Simulation summary

compound; space group; system; method; remark; result; lab value
Cd4SSe2Te; Pma2; -; hybrid DFT (HSE06); -; "calculated widest gap near the Fermi level 1.267 eV; calculated gap between filled and empty levels 1.267 eV"; -
palmierite-type V2Sr3O8; -; -; hybrid DFT (HSE06); -; "calculated widest gap near the Fermi level 5.377 eV; calculated gap between filled and empty levels 5.377 eV"; optical gap = 3.75 eV (powder, diffuse reflectance edge)
InSb2S4F; -; Ge atom occupying a Sb lattice site (5-fold site) in a sheet, 1 in 8; DFT (PBEsol); doubtful; calculated widest gap near the Fermi level 0.959 eV; -
BiIn2NaI6; R3; Br atom occupying an I lattice site (site 1 of 2), 4.17% Br; HISS; doubtful: the k-mesh, or the interpolation on it, may be too coarse; "calculated widest gap near the Fermi level 2.823 eV; calculated gap between filled and empty levels 2.823 eV"; -
HgCd3SeTe3; P1; Sb atom occupying a Te lattice site (site 1 of 3), 1 in 12; DFT (r2SCAN); -; "calculated widest gap near the Fermi level 0.233 eV; calculated gap between filled and empty levels 0.000 eV"; -
RuW2Se4; P-1; P atom occupying a Se lattice site (site 3 of 4), 1 in 16; hybrid DFT (HSE06); -; "calculated widest gap near the Fermi level 0.859 eV; calculated gap between filled and empty levels 0.000 eV"; -
β-Si3N4; P63/m; -; HSE03; -; "calculated widest gap near the Fermi level 5.517 eV; calculated gap between filled and empty levels 5.517 eV"; Si3N4 (amorphous): band gap = 5.0 eV (stoichiometric)
BaCoP2O7; P-1; Ge substituting for P (site 1 of 2), 1 in 12; hybrid DFT (HSE06); doubtful; calculated widest gap near the Fermi level 2.102 eV; -
Sn2Ca3O7; Cmc21; N atom occupying an O lattice site (next to 2 Ca and 2 Sn), 1 in 14; DD-r²SCANH; -; "calculated widest gap near the Fermi level 3.943 eV; calculated gap between filled and empty levels 3.943 eV; net spin moment of the cell 1 μB; largest spin moment on one atom 0.605 μB"; -
Ga3In3P5As; Pm; Ge atom occupying a Ga lattice site (site 1 of 3), 1 in 6; hybrid DFT (HSE06); doubtful; calculated widest gap near the Fermi level 0.330 eV; -
RuLa2NaO6; P21/c; Rh atom occupying a Ru lattice site, 1 in 4; optB88-vdW; "not the ground state; doubtful: the moment doesn't fit the electron count, so bands are partly filled on this k-mesh"; "calculated widest gap near the Fermi level 0.504 eV; calculated gap between filled and empty levels 0.000 eV"; -
Al5Ga3P5As3; Cm; -; HISS; -; "calculated widest gap near the Fermi level 2.357 eV; calculated gap between filled and empty levels 2.357 eV"; -
LuSBr; Pmmn; -; r²SCAN+D3(BJ); -; "calculated widest gap near the Fermi level 3.158 eV; calculated gap between filled and empty levels 3.158 eV"; -
SnCa2O4; Pbam; Ag atom occupying a Ca lattice site, 1 in 8; hybrid DFT (HSE06); doubtful; calculated widest gap near the Fermi level 2.038 eV; undoped SnCa2O4 (Pbam): band gap = 5.05 eV
Ga2In2ScN5; R3m; -; DFT (r2SCAN); -; "calculated widest gap near the Fermi level 0.916 eV; calculated gap between filled and empty levels 0.916 eV"; -
Ca2NCl; P63/mmc; -; DFT (PBEsol); -; "calculated widest gap near the Fermi level 2.366 eV; calculated gap between filled and empty levels 2.366 eV"; -
ZnCu2SiSSe3; P1; -; evGW0@r²SCAN; -; "calculated widest gap near the Fermi level 1.413 eV; calculated gap between filled and empty levels 1.413 eV"; -
IrCs2OCl5; Cmcm; -; hybrid DFT (HSE06); -; "calculated widest gap near the Fermi level 2.589 eV; calculated gap between filled and empty levels 2.589 eV; largest spin moment on one atom 0.881 μB"; -
ordered inverse spinel TiMg2O4; -; Sc atom occupying a Ti lattice site, 1 in 4; DFT (r2SCAN); -; "calculated widest gap near the Fermi level 3.719 eV; calculated gap between filled and empty levels 0.000 eV"; -
MgKSbCl6; P312; -; hybrid DFT (HSE06); -; "calculated widest gap near the Fermi level 4.275 eV; calculated gap between filled and empty levels 4.275 eV"; -
TaLaO4; Cmc21; C atom occupying an O lattice site (site 1 of 4), 12.5% C; HISS; -; "calculated widest gap near the Fermi level 2.120 eV; calculated gap between filled and empty levels 2.120 eV; net spin moment of the cell 2 μB; largest spin moment on one atom 1.138 μB"; -
chalcopyrite ZnSiAs2; I-42d; Cd atom occupying a Zn lattice site, 1 in 8; DFT-LDA; -; "calculated widest gap near the Fermi level 0.946 eV; calculated gap between filled and empty levels 0.946 eV"; undoped ZnSiAs2 (chalcopyrite, I-42d): band gap = 1.7 eV (300 K, direct)
SnCdKCs; Amm2; -; hybrid DFT (HSE06); -; "calculated widest gap near the Fermi level 0.498 eV; calculated gap between filled and empty levels 0.498 eV"; -
Sn2GeS3Se3; P3m1; neutral S-on-Ge antisite defect, 36-atom cell; optB88-vdW; -; "calculated widest gap near the Fermi level 0.327 eV; calculated gap between filled and empty levels 0.327 eV"; -